crystal, space group, system, measured, theory, remark, result
Hf3TiS3Se5, Pm, -, -, PET-MAD-S 1.6+D3(BJ) (machine-learned potential), -, lowest q = 0 optical phonon frequency ν_opt (minus sign if imaginary) -28.74 1/cm
Sr₃Ag₉In₂ intermetallic, C2/m, "magnesium incorporated on the indium sublattice, site fraction 1/4", -, OFR2, -, density of states within about 0.4 eV of the Fermi energy 0.421 states/eV per atom
manganese vanadium platinum carbide Mn₄VPtC₂, Immm, -, -, HSE06, -, V/N 9.9 Å3/atom
Pt₄Zn₃Ga intermetallic, C2/m, "thallium incorporated on the gallium sublattice, site fraction 1/4", -, GAM, -, density of states within about 0.4 eV of the Fermi energy 0.231 states/eV per atom
MnNiSn intermetallic, F4̄3m, "(110)-oriented surface, 10.2 Å slab", -, PBEsol, -, WF 4.38 eV
Ba2IrNiZn6, R-3m, "(11-20) surface, 6.6 Å film", -, LDA, -, density of states within about 0.2 eV of the Fermi energy 0.492 states/eV per atom
MgAg5Zn, P4/mmm, "neutral Zn-on-Ag antisite (11-fold site), 28-atom cell", -, HSE12, -, density of states within about 0.4 eV of the Fermi energy 0.250 states/eV per atom
Pt₃AgZn₂ intermetallic, P4/mmm, "neutral silver-on-platinum antisite (next to 4 Pt and 8 Zn), 24-atom simulation cell", -, v2-sregTM, -, density of states within about 0.4 eV of the Fermi energy 0.278 states/eV per atom
ordered In₀.₂Ga₀.₄Al₀.₄P, Cm, "(010)-oriented surface, 3.9 Å slab", -, HISS, -, calculated lowest direct band-gap energy E_dir 3.223 eV
zinc telluride ZnTe, -, "vanadium incorporated on the zinc sublattice, site fraction 1/16", undoped ZnTe (F-43m): band gap = 2.26 eV, WC, -, calculated maximum gap around the Fermi energy 0.636 eV; calculated energy of the lowest unoccupied state relative to the highest occupied state 0.000 eV
PdSeO3, -, "neutral Se vacancy in a sheet, 40-atom cell", -, PBEsol, doubtful, electron affinity 5.07 eV
TiNi2Cu, Pmmn, "(100) surface, 4.2 Å film", -, r2SCAN+rVV10, -, density of states within about 0.2 eV of the Fermi energy 0.661 states/eV per atom
MgAg2GeO4, I-4, "(100) surface, 5.0 Å film", -, HSE06, doubtful: it includes the strain energy of another functional's geometry, surface energy 0.82 J/m2
HfV₈W₃ intermetallic, P3m1, "neutral hafnium-on-vanadium antisite (site 1 of 4), 36-atom simulation cell", -, optB88-vdW, -, density of states within about 0.4 eV of the Fermi energy 0.784 states/eV per atom
rubidium thallium indium chloride RbTlIn₂Cl₄, P2/m, -, -, BEEF-vdW, -, calculated maximum gap around the Fermi energy 2.686 eV; calculated energy of the lowest unoccupied state relative to the highest occupied state 2.686 eV
lanthanum chromium fluoride LaCrF₆, Fm3̄m, "(001)-oriented surface, 12.6 Å slab", -, HSE12s, -, calculated band gap 6.09 eV
magnesium vanadium iodide Mg₂VI₆, P3̄1m, "ultrathin sheet, number of layers: 1", -, rVV10, -, highest spin magnetic moment among all atomic sites 2.724 Bohr magnetons
ordered Al₁.₇₅Ga₀.₂₅NP, P1, -, -, HSE06, -, average distance between each Al atom and its closest neighbour 1.935 Å
KIrF6, -, "(11-20) film, about 8 Å thick (on the ordered crystal's own axes), with Cl for the outermost F", -, optPBE-vdW, -, WF 6.92 eV
ordered Au₂Si₀.₅Ge₀.₅O₃, P1, -, -, HSE06, -, calculated band gap 1.97 eV
GaMg₂N₄P, Pmn2₁, "copper incorporated on the magnesium sublattice, x_Cu = 25%", -, PBEsol, -, M_tot per cell 0.981 Bohr magnetons; highest spin magnetic moment among all atomic sites 0.411 Bohr magnetons
WSTe, F-43m, "As substituting for S, 1 in 16", -, r2SCAN, "doubtful: the cells may differ in a second way, such as a distortion that only some of them made, so their differences needn't come from the stated change", density of states within about 0.4 eV of the Fermi energy 0.554 states/eV per atom
CaClO, -, "neutral oxygen vacancy in a sheet, 24-site supercell, all Δμ = 0 relative to the elemental phases", -, MS0, doubtful: it includes the strain energy of another functional's geometry, defect formation enthalpy ΔHf 1.22 eV
hafnium platinum antimonide Hf₁₀PtSb₅, C2, "neutral hafnium vacancy (15-fold site), 32-atom simulation cell", -, TM, -, density of states within about 0.4 eV of the Fermi energy 0.712 states/eV per atom